According to r2SCAN+rVV10, Mg3SbN (Pm-3m) has a shear modulus of 70 GPa and a Young's modulus of 166 GPa.

According to r2SCAN+rVV10, LiZn2GaSe4 (001) (I-42m) has a surface energy of 0.68 J/m2.

According to r2SCAN, CoNi6Ga (112) (P4/mmm) has a surface energy of 2.23 J/m2.

According to r2SCAN+rVV10, Rb3CaY3Te7 (R3m) has a magnetic moment of 0.00 μB/atom.

At the HSE06+D3 level, RuPoBr6 (P-1) shows a volume of 30.3 Å³/atom.

At the r2SCAN+rVV10 level, ZnGa2HfS6 (P-1) shows a formation energy of -1.14 eV/atom.

At the r2SCAN level, Mn2Co2C (P4/mmm) (remark: not an altermagnet) shows a spin polarisation of a current along its best direction of 0.00 %, a largest altermagnetic splitting of 0.00 eV and a mean altermagnetic splitting of 0.000 eV.

At the r2SCAN+rVV10 level, tetragonal chalcocite (Cu2S) shows a volume of 14.3 Å³/atom. Experimentally, it has a volume of 15.02 Å³/atom (diffraction).

According to r2SCAN, BaMg2Te3 (Cc) has a calculated band gap of 2.50 eV.

According to r2SCAN, Mn3Fe2SiC (Fd-3m) has a bulk modulus of 116 GPa.

According to r2SCAN+U+rVV10, AgFeO(SeO3) (P21) has a density of 5.17 g/cm³ and an energy above competing phases of 108 meV/atom.

According to r2SCAN, Co2B (Pnma) has a volume of 8.7 Å³/atom. As measured, Co2B (I4/mcm) has a volume of 8.85 Å³/atom (diffraction).

At the r2SCAN level, Ba2NiAs2 (110) (Cmcm) (without spin polarization) shows a surface energy of 0.54 J/m2.

According to r2SCAN+rVV10, Bi2ZnFeTe5 (Pm) has a formation energy of -0.25 eV/atom.

According to r2SCAN, ScW (P4/nmm) (remark: the magnetic order is undecided) has a magnetic moment of 0.40 μB/atom.

At the r2SCAN+U level, MgFeVO4 (Imma) shows a volume of 10.6 Å³/atom.

According to r2SCAN+U, the (110) surface of MnFe2O4 (Pm) has a surface energy of 1.24 J/m2.

According to r2SCAN, Ta3N2 (P321) has a volume of 12.3 Å³/atom.

According to r2SCAN, Ru3O8 (Pmna) has a bulk modulus of 190 GPa.

According to r2SCAN, TiPtPb (F-43m) has a magnetic moment of 0.00 μB/atom.

At the r2SCAN level, BaGeIrO6 (P312) shows a formation energy of -1.70 eV/atom.

According to HSE06 fit to orders, FeMoF6 (Imma) (transition: Curie) has a mean-field Curie temperature by the fit to orders in HSE06 of 194 K and a Curie-Weiss temperature by the fit to orders in HSE06 of -363 K.

According to r2SCAN, WSi3 (I4/mmm) has a formation energy of 0.07 eV/atom.

At the r2SCAN+rVV10 level, Ba2Mn2ZnAs2Te2 (P-4m2) shows a calculated band gap of 0.68 eV.